Within PBEsol, tetragonal Sc-Rh-Cu compound ScRhCu2 (No. 123) is found to have a resistivity at 300 K of 10.7 μΩ cm.
orthorhombic Ru-Ir-Ni compound Ru2IrNi (No. 25) was studied in PBEsol, where its resistivity at 300 K equals 14.9 μΩ cm.
MoP (P-6m2) (+1.5% biaxial strain in the (0001) plane, other dimensions held) was studied in PBEsol, where its resistivity at 300 K equals 11.2 μΩ cm.
Within r2SCAN, trigonal HfZrSnC (hafnium zirconium tin carbide) (No. 164) (remark: doubtful) is found to have a resistivity at 300 K of 16.9 μΩ cm.
CuPd (P3m1) was studied in PBEsol, where its resistivity at 300 K equals 3.8 μΩ cm. In the lab, CuPd (Pm-3m) shows a resistivity of 5.48 μΩ cm (polycrystal, 295 K, resistometry).
Within r2SCAN, tetragonal BaAl2AgGe (barium aluminum silver germanide) (No. 107) is found to have a resistivity at 300 K of 23.0 μΩ cm.
Within r2SCAN, tetragonal Sr4SnP (strontium tin phosphide) (No. 123) is found to have a resistivity at 300 K of 49.3 μΩ cm.
rhombohedral Au2GaSb (gold gallium antimonide) (No. 160) was studied in PBEsol, where its resistivity at 300 K equals 15.9 μΩ cm.
Within PBEsol, trigonal ZrTiN2 (zirconium titanium nitride) (No. 164) is found to have a resistivity at 300 K of 18.8 μΩ cm.
Within r2SCAN, hexagonal Zr-Ru-Al-Sn compound Zr3RuAl3Sn2 (No. 189) is found to have a resistivity at 300 K of 82.6 μΩ cm.
AuAg (I41/amd) was studied in PBEsol, where its resistivity at 300 K equals 2.5 μΩ cm.
orthorhombic Mo2PtB2 (molybdenum platinum boride) (No. 71) (lattice fixed to that of Mo2CoB2) was studied in PBEsol, where its resistivity at 300 K equals 18.1 μΩ cm.
Within PBEsol, Ti2NbGeSi5 (C2) is found to have a resistivity at 300 K of 13.8 μΩ cm.
Within r2SCAN, rhombohedral Zr2SnN (zirconium tin nitride) (No. 160) (lattice fixed to that of Ti2SnN) is found to have a resistivity at 300 K of 9.7 μΩ cm.
Within PBEsol, cubic Pt6Ag2B (platinum silver boride) (No. 225) is found to have a resistivity at 300 K of 18.0 μΩ cm.
Heusler ZrAu2In (No. 225) was studied in r2SCAN, where its resistivity at 300 K equals 25.2 μΩ cm.
hexagonal Ba3Si5 (barium silicide) (No. 189) (lattice fixed to that of Sr3Si5) was studied in PBEsol (remark: doubtful), where its resistivity at 300 K equals 160.3 μΩ cm.
tetragonal In-Zr-Al compound InZr6Al (No. 123) was studied in PBEsol, where its resistivity at 300 K equals 36.3 μΩ cm.
Within PBEsol, tetragonal BaNiZnAs2 (barium nickel zinc arsenide) (No. 119) is found to have a resistivity at 300 K of 58.0 μΩ cm.
tetragonal YRhBC (No. 129) was studied in PBEsol, where its resistivity at 300 K equals 13.6 μΩ cm.
tetragonal Sc2SiSe (No. 123) was studied in r2SCAN, where its resistivity at 300 K equals 19.2 μΩ cm.
Within PBEsol, tetragonal tantalum disilicide (TaSi2) (No. 129) is found to have a resistivity at 300 K of 20.7 μΩ cm. In experiments on TaSi2 (P6222), the resistivity is 46 μΩ cm.
YScCdAg (P4mm) was studied in r2SCAN (remark: doubtful), where its resistivity at 300 K equals 37.9 μΩ cm.
Within r2SCAN, hexagonal HfTiP (hafnium titanium phosphide) (No. 189) is found to have a resistivity at 300 K of 105.1 μΩ cm.